We ran r²SCAN+rVV10 on HgBr2 [P-3m1] and found that its mean atomic volume is 29.4 Å3/atom. In experiments on HgBr2 (Cmc21), the volume is 32.73 Å³/atom (diffraction).